Computed values

DFT-HSE06 run on orthorhombic Sr3SSe2 (Immm, orthorhombic) finished: computed smallest direct gap = 3.566 eV
DFT-r2SCAN run on tetragonal Hg2GeTe4 (I-4, tetragonal), +3.38% shear strain between [001] and [100] finished: computed smallest direct gap = 0.412 eV [lab value: unstrained Hg2GeTe4 (I-4): band gap = 0.4 eV (polycrystal, Goldsmid-Sharp estimate from the measured Seebeck maximum)]
DFT-HSE06 run on hexagonal BaAgP (P6_3/mmc, hexagonal) finished: computed smallest direct gap = 1.118 eV
DD-RSH-CAM run on triclinic Cu2HgBrCl2I (P1, triclinic), +0.8% biaxial strain in the (001) plane finished: computed smallest direct gap = 2.850 eV
HSE06+D3 run on monoclinic C2H6Zn (P2_1/c, monoclinic) finished: computed smallest direct gap = 5.761 eV
DFT-r2SCAN run on CuAu-ordered CuAlS2 finished: computed smallest direct gap = 1.993 eV [lab value: CuAlS2 (chalcopyrite, I-42d): band gap = 3.5 eV]
PBE0 run on Th2NAsO (P3m1), +1% biaxial strain in the (0001) plane finished: computed smallest direct gap = 2.493 eV
DFT-r2SCAN run on monoclinic LuInO3 (P2_1/m, monoclinic) finished: computed smallest direct gap = 2.701 eV
DFT-r2SCAN run on delafossite AgInO2 (R-3m), +1.2% uniaxial strain along [1-100] finished: computed smallest direct gap = 1.490 eV [lab value: unstrained AgInO2 (3-layer polytype, R-3m): smallest direct gap = 3.0 eV (powder, diffuse reflectance)]
SCAN+rVV10 run on orthorhombic YMoN3 (Ama2, orthorhombic) finished: computed smallest direct gap = 1.584 eV
DFT (LDA) run on tetragonal RbLiWO4 (I-4, tetragonal), -2.4% uniaxial strain along [001] finished: computed smallest direct gap = 5.180 eV
HISS+SOC run on monoclinic Mg2CdHgZnTe5 (Cm, monoclinic) finished: computed smallest direct gap = 1.961 eV
DD-RSH-CAM run on cubic MgLu2O4 (Fd-3m, cubic) finished: computed smallest direct gap = 7.270 eV
DFT-HSE06 run on trigonal PbGeTeO6 (P312, trigonal) finished: computed smallest direct gap = 3.818 eV
DFT-PBEsol run on trigonal Pb2Be2SSe3 (P3m1, trigonal) finished: computed smallest direct gap = 0.791 eV
N12-SX run on MgAg2SiSe4 (I-42m) finished: computed smallest direct gap = 1.907 eV
DD-RSH-CAM run on orthorhombic Rb2PtSe2 (Immm, orthorhombic), on the lattice of Rb2PtS2 finished: computed smallest direct gap = 3.475 eV
r2SCAN+D3(BJ) run on monoclinic TaBiO5 (C2/c, monoclinic) finished: computed smallest direct gap = 1.737 eV
DFT-HSE06 run on orthorhombic ordered SrTe0.25Se0.75 (Pmmm, orthorhombic) finished: computed smallest direct gap = 2.801 eV
LC-ωPBE run on Al2CO (P-4m2) finished: computed smallest direct gap = 7.470 eV
DFT-PBEsol run on tetragonal Pb2Hg2ZnS5 (I-4m2, tetragonal) finished: computed smallest direct gap = 0.935 eV
LC-ωPBE run on Cd3HgSTe3 (P3m1) finished: computed smallest direct gap = 5.058 eV
mBJ run on InAl3As4 (P-43m), +0.8% uniaxial strain along [001] finished: computed smallest direct gap = 2.106 eV
DFT-HSE06 run on rhombohedral Al2In2GaN5 (R-3m, rhombohedral) finished: computed smallest direct gap = 2.970 eV